{"formula": "Cu₂HgSiSeS₂Te", "sg": "#8", "case": "-1.5% uniaxial strain along [100], other dimensions held", "xc": "HSE06", "remark": "without LO-TO splitting", "highest optical phonon frequency at Γ [1/cm]": 482}
{"formula": "CoB", "sg": "#63", "xc": "TPSS", "average DOS within approximately ±0.2 eV of the Fermi level [states/eV per atom]": 0.351, "average vF [10⁵ m/s]": 3.191}
{"formula": "ordered GaP₀.₅As₀.₂₅Sb₀.₂₅", "sg": "#156", "case": "-1% uniaxial strain along [1-100]", "xc": "PBEsol", "energy relative to the unstrained structure [meV/atom]": 0.517, "axial stress under uniaxial loading (tensile positive) [GPa]": -0.918}
{"formula": "ordered Ba₀.₅Ca₀.₅S", "sg": "#166", "xc": "r²SCAN-L", "V/N [Å3/atom]": 27.4}
{"formula": "Ba₂AuIn₃", "sg": "#8", "case": "-3% biaxial strain in the (001) plane", "xc": "PBEsol", "remark": "without LO-TO splitting", "highest optical phonon frequency at Γ [1/cm]": 150}
{"formula": "chalcopyrite BeSiAs2", "sg": "I-42d", "xc": "PBEsol", "Hill shear modulus [GPa]": 58.25, "aggregate Young's modulus Y (VRH) [GPa]": 141.3, "elastic stiffness constant C11 [GPa]": 138.6, "elastic stiffness constant C12 [GPa]": 53.55, "elastic stiffness constant C13 [GPa]": 53.46, "elastic stiffness constant C33 [GPa]": 141.0}
{"formula": "MgO", "sg": "#136", "xc": "SCAN+rVV10", "V/N [Å3/atom]": 12.2, "lab value": "MgO (Fm-3m): volume 9.35 Å³/atom (300 K, diffraction)"}
{"formula": "FeMn₄", "sg": "#87", "xc": "HSE06", "remark": "not the ground state; doubtful", "frequency of the lowest Γ-point optical mode (negative values denote imaginary frequencies) [1/cm]": 223.9}